Calculated properties

At the hybrid DFT (HSE06) level, ZrEr3K3Se8 [R-3m, no. 166] (remark: 4f levels left out) shows a computed energy gap of 2.16 eV. According to DFT (r2SCAN), Sn4In4Ba3 [Immm, no. 71] has a volume-normalized absorption cross section of a small nanosphere in water (400–700 nm) of 14 μm²/μm³ and a volume-normalized absorption cross section of a small nanosphere in water (700–1350 nm) of 4.9 μm²/μm³. At the DFT (r2SCAN) level, ScPt6Sn [P4/mmm] shows a wavelength at the reflectance minimum of 580 nm and a reflectance at the dip minimum of 55 %. At the r²SCAN+U level, MnSrSbO6 [P312, no. 149] shows an absorptive part of the interband relative permittivity at 0.5 eV of 13, an absorptive part of the interband relative permittivity at 0.75 eV of 8.2, an absorptive part of the interband relative permittivity at 1 eV of 4.6, an absorptive part of the interband relative permittivity at 1.25 eV of 1.0, an absorptive part of the interband relative permittivity at 1.5 eV of 0.74 and an absorptive part of the interband relative permittivity at 2 eV of 0.86. At the DFT (r2SCAN) level, SnFe8Ti3 [R3m, no. 160] shows an elastic stiffness C11 of 265 GPa, an elastic stiffness C12 of 83.7 GPa, an elastic stiffness C13 of 71.2 GPa, an elastic stiffness C33 of 266 GPa, an elastic stiffness C44 of 77.7 GPa and an elastic stiffness C14 of -16.4 GPa. According to hybrid DFT (HSE06), Zn2BaF6 [C2/m, no. 12] has a computed minimum vertical gap between the valence and conduction bands of 7.15 eV and a computed fundamental gap including spin–orbit effects of 6.91 eV. At the DFT (r2SCAN) level, AlZnPdBa [R3m, no. 160] shows a n(Ba 5p) per atom summed over filled states of 6.0, an EF-referenced center of mass of the occupied Ba 5p partial DOS of -14.22 eV, a n(Pd 4d) per atom summed over filled states of 9.5, an EF-referenced center of mass of the occupied Pd 4d partial DOS of -3.33 eV, a n(Zn 3d) per atom summed over filled states of 10 and an EF-referenced center of mass of the occupied Zn 3d partial DOS of -7.45 eV. According to r²SCAN+rVV10, Mn3MgTe4 [P-4m2, no. 115] has a net magnetization of 0.00 μB per atom. According to DFT (r2SCAN), SnZnO3 [R-3c, no. 167] has a valence-band hole effective mass within the ab plane of 1.8 m₀ and a hole effective mass along the c axis of 9.5 m₀. At the DFT (r2SCAN) level, FeLi3NaH6 [R-3m, no. 166] shows an average electron effective mass of 1.00 m₀. At the DFT (r2SCAN) level, AgCu3Ca2Sb4 [P-4m2, no. 115] shows an absorptive part of the interband relative permittivity at 0.5 eV of 34, an absorptive part of the interband relative permittivity at 0.75 eV of 17, an absorptive part of the interband relative permittivity at 1 eV of 11, an absorptive part of the interband relative permittivity at 1.25 eV of 6.4, an absorptive part of the interband relative permittivity at 1.5 eV of 4.9 and an absorptive part of the interband relative permittivity at 2 eV of 13. At the DFT (r2SCAN) level, ZnAuNb [I4mm, no. 107] shows a Zn NQCC (absolute value) of 2.77 MHz and a highest ν_NQR(Zn) of 0.830 MHz. According to r²SCAN+rVV10, NpTl2LiSe4 [P2/m, no. 10] has a density-of-states mass of conduction electrons of 1.3 m₀, a conduction band effective density of states Nc at 300 K of 3.8e+19 cm⁻³, an energy distance to the next-lowest conduction band with the same spin orientation of 0.12 eV, an effective mass of holes of 2.4 m₀, a hole density-of-states effective mass of 6.4 m₀ and a NV (300 K) of 4.1e+20 cm⁻³. According to DFT (r2SCAN), Au4YCa [Amm2, no. 38] has a Vzz at the Ca nucleus of 0.67 ×10²¹ V/m², an electric field gradient asymmetry η at the calcium nucleus of 0.03, a Ca NQCC (absolute value) of 0.656 MHz, a highest ν_NQR(Ca) of 0.141 MHz, a Vzz at the Y nucleus of 1.07 ×10²¹ V/m² and an electric field gradient asymmetry η at the yttrium nucleus of 0.93. According to DFT (r2SCAN), Ir12Zr2Si7 [P-3, no. 147] has a Re(ε) at 633 nm of 8.4 and an imaginary dielectric function ε2(633 nm) of 25. According to DFT (r2SCAN), Zr2Sc3N4 [C2/m, no. 12] has a bandwidth of hyperbolic dispersion of 0.00 eV and a mean imaginary part of the interband dielectric function from 800 to 2500 nm of 25. According to DFT (r2SCAN), Zn3Yb2Ge3 [C2/m, no. 12] has a density of states at the Fermi energy of 0.55 per eV per atom. At the DFT (r2SCAN) level, Zn4AgPt5 [P4/mmm, no. 123] shows a CIELAB lightness of 81, a color coordinate a* of 0.00, a yellowness (b*) of 4 and a CIELAB chroma C* of 4. According to DFT (r2SCAN), LaGe2 [Cmmm, no. 65] has a Vzz at the La nucleus of -5.83 ×10²¹ V/m², an electric field gradient asymmetry η at the lanthanum nucleus of 0.91, a La NQCC (absolute value) of 29.0 MHz, a highest ν_NQR(La) of 5.67 MHz, a Vzz at the Ge nucleus of -9.41 ×10²¹ V/m² and an electric field gradient asymmetry η at the germanium nucleus of 0.89. According to DFT (r2SCAN), RuTa5 [P4/mmm, no. 123] has a Re(ε) at 633 nm of -5.2 and an imaginary dielectric function ε2(633 nm) of 24. According to DFT (r2SCAN), Pt2IrRh2 [Immm, no. 71] (remark: metallic, and in good metals electrons carry most of the heat) has a bulk/shear modulus ratio of 2.11, a speed of longitudinal sound waves of 5.17 km/s, a transverse sound velocity of 2.78 km/s, a Debye-averaged speed of sound of 3.11 km/s, a Debye temperature (ΘD) of 380 K and a minimum phonon thermal conductivity of 1.0 W/mK. At the DFT (r2SCAN) level, cubic SnBaO3 [Pm-3m, no. 221] shows a Vzz at the Ba nucleus of 0.00 ×10²¹ V/m², a Vzz at the Sn nucleus of 0.00 ×10²¹ V/m², a Vzz at the O nucleus of 10.5 ×10²¹ V/m², an electric field gradient asymmetry η at the oxygen nucleus of 0.00, an O NQCC (absolute value) of 6.52 MHz and a highest ν_NQR(O) of 1.96 MHz. When it is measured, the quadrupole coupling is 6.1 MHz (for O, for ¹⁷O, by nuclear magnetic resonance). At the DFT (r2SCAN) level, CuRu5Si4 [P4/mmm, no. 123] shows a cell volume per atom of 12.4 Å³ per atom. At the DFT (r2SCAN) level, Ga2TaTi3N2 [P3m1, no. 156] shows an elastic stiffness C11 of 323 GPa, an elastic stiffness C12 of 108 GPa, an elastic stiffness C13 of 122 GPa, an elastic stiffness C33 of 318 GPa, an elastic stiffness C44 of 134 GPa and an elastic stiffness C14 of -3.8 GPa. According to r²SCAN+rVV10, CsAgDyCl5 [C2/c] has an average electron effective mass of 0.60 m₀. At the DFT (r2SCAN) level, Cr2Fe3Ge2 [R3m] shows a Re(ε) at 633 nm of 2.5 and an imaginary dielectric function ε2(633 nm) of 25. At the r²SCAN+U+rVV10 level, V3OF11 [P21, no. 4] shows a Curie-Weiss temperature θCW of -16 K. At the DFT (r2SCAN) level, ZnAu6Mg5 [Immm, no. 71] shows a density of states at the Fermi energy of 0.25 per eV per atom. At the DFT (r2SCAN) level, FeON [I4/mmm, no. 139] shows a conduction-band effective mass parallel to the ab plane of 4.0 m₀ and a me*[001] of 3.6 m₀. According to r²SCAN+rVV10, Ba2NaO [Cmme, no. 67] has an E_form of -1.43 eV atom⁻¹. At the DFT (r2SCAN) level, NbTa3Ti [C2/m, no. 12] shows a resistivity–mean free path product along the worst axis of 8.15 ×10⁻¹⁶ Ω m² and a spin polarization of the current of 13 %. At the r²SCAN+U level, MnTeO4 [P2/c, no. 13] shows an elastic stiffness C46 of -3.4 GPa.